Computed values

HSE06 run on Sr5Nb4O15 (space group P-3m1, No. 164) finished: calculated minimum vertical gap between the valence and conduction bands = 4.12 eV, calculated energy gap including spin-orbit interaction = 4.05 eV [experiment: Sr5Nb4O15 (P-3c1): optical gap = 4.04 eV (at an unstated temperature, from the onset of diffuse reflectance, on a powder)]